Simulation summary

Compound; Symmetry; System; Theory; Remark; Result; measured
RbLuSbI; R3m; at 4 GPa; revPBE; -; conduction-band effective mass 0.61 m_0; -
HfMoN2; P-6m2; -; GGA-PBE; -; calculated E_g 0.00 eV; -
CoRu2Si6; Immm; -; GGA-PBE; -; electronic density of states near the Fermi level (within about 0.2 eV) 0.340 states/eV per atom; -
ordered ZnS0.2Se0.4Te0.4; R3m; -1.2% uniaxial deformation along [11-20]; PBE+D3(BJ); doubtful: the gap is so narrow that the bands may be inverted; conduction-band effective mass 0.08 m_0; -
WS2; P63/mmc; at p = 2 GPa; GW (G0W0 from LDA); -; calculated E_g 1.13 eV; WS2 (P63/mmc) at ambient pressure: band gap = 1.4 eV (bulk, indirect)
VSTe; P3m1; -; r2SCAN+rVV10; -; magnetic moment 0.43 μB/atom; -
LaRu2Ge2; I4/mmm; -; GGA-PBE; -; volume 19.1 Å3/atom; -
ordered Al0.8Ga0.2P0.8Sb0.2; Cm; -; GGA-PBE; -; m_h* (harmonic average over directions) 0.350 m_0; -
ordered Mg0.625Hg0.375S0.5Se0.5; R3m; (0001)-plane biaxial strain: +3%; PET-OMAD-S (machine-learned potential); -; volume 26.1 Å3/atom; -
δ-TaN; Fm-3m; -; LDA; -; bulk modulus K 376 GPa; TaN (phase not stated): bulk modulus = 288 GPa
ordered Cd0.5Zn0.5Te; P3m1; -; PET-OMAD-S (machine-learned potential); -; lowest zone-center optical phonon frequency (negative if imaginary) 33.31 cm⁻¹; -
HT-clinoenstatite MgSiO3; -; +2% uniaxial deformation along [001]; PET-MAD-S 1.6 (machine-learned potential); -; volume 10.9 Å3/atom; unstrained MgSiO3 (Pbca): volume = 10.42 Å³/atom (diffraction)
YSc2AlN4; Cm; (100) plane strained biaxially by +1.5%, remaining dimensions unchanged; LDA; -; calculated E_g 0.30 eV; -
ordered GaP0.6As0.4; I-4m2; -; PET-OMAD-S (machine-learned potential); -; volume 21.1 Å3/atom; -
In2GaB2Sb5; Imm2; -; MACE-MPA-0 (machine-learned potential); -; volume 26.9 Å3/atom; -
GaAl6N7; R3m; +0.5% biaxial strain in the (0001) plane; GGA-PBEsol; -; volume 10.7 Å3/atom; -
MoP; P-6m2; -2.4% biaxial strain in the (0001) plane; GGA-PBE; without LO-TO splitting; highest Γ-point phonon frequency 414 cm⁻¹; unstrained MoP (P-6m2): highest zone-centre phonon = 409 cm⁻¹ (single crystal, Raman at room temperature)
Mg3MnV8O16; Cm; -; PBE+U; -; magnetic moment 0.18 μB/atom; -
TaS2; -; sheet; BLYP; -; electronic density of states near the Fermi level (within about 0.2 eV) 0.614 states/eV per atom; -
Ti2TaNbSe8; C2/m; -; revPBE; doubtful: it includes the strain energy of another functional's geometry; ΔE_f -0.71 eV/atom; -
rutile MgF2; -; Pnnm starting model; GW (G0W0 from LDA); -; calculated E_g 12.14 eV; optical gap = 11.8 eV (single crystal, approximate one-photon absorption edge)
MgZn2O3; Imm2; -1% uniaxial deformation along [010]; GGA-PBE; -; conduction-band effective mass 0.23 m_0; -
Co3Al; P-3m1; uniaxially strained by -3% along [11-20], zero transverse strain; GGA-PBE; -; magnetic moment 0.00 μB/atom; -
LaRu2As2; I4/mmm; in the unit cell of LaRu2Si2; GGA-PBEsol; -; electronic density of states near the Fermi level (within about 0.2 eV) 0.456 states/eV per atom; -
ordered Mg1.5Zn1.5WN4; Pm; (001)-plane biaxial strain: -1.5%; HSE06@PBE; -; calculated minimum direct energy gap 4.537 eV; -
ordered GaSe0.5S0.5; P-6m2; P-6m2 atomic arrangement with 0% mixed pairs; LDA; doubtful: it includes the strain energy of another functional's geometry; ΔE_f -0.61 eV/atom; -
K2Sn2Se5; C2/c; (010) plane strained biaxially by +2%, remaining dimensions unchanged; GGA-PBEsol; -; "mean nearest-neighbor separation 2.741 angstrom; min. K–1NN distance 3.303 angstrom; maximum distance from K to its first-shell neighbors 4.244 angstrom"; -
ordered Ge0.2Si0.8; R3m; -; SCAN; -; calculated minimum direct energy gap 1.631 eV; -
TiN; -; +1.5% [001]/[110] shear strain; MEAM (force field); -; lowest zone-center optical phonon frequency (negative if imaginary) 543.6 cm⁻¹; -
ordered Mg0.5Zn0.5O; R-3m; -; MACE-MPA-0 (machine-learned potential); -; ΔE_f -2.13 eV/atom; -
MoReTe4; P-6m2; -; rVV10; -; "cell parameter a 3.662 angstrom; unit-cell edge length c 13.86 angstrom; density 8.174 g/cc; mean nearest-neighbor separation 2.753 angstrom; min. Mo–1NN distance 2.777 angstrom; maximum distance from Mo to its first-shell neighbors 2.777 angstrom"; -
zinc-blende GaN; F-43m; at 2 GPa; GGA-PBEsol; -; volume 11.2 Å3/atom; GaN (P63mc) at ambient pressure: volume = 11.52 Å³/atom (diffraction)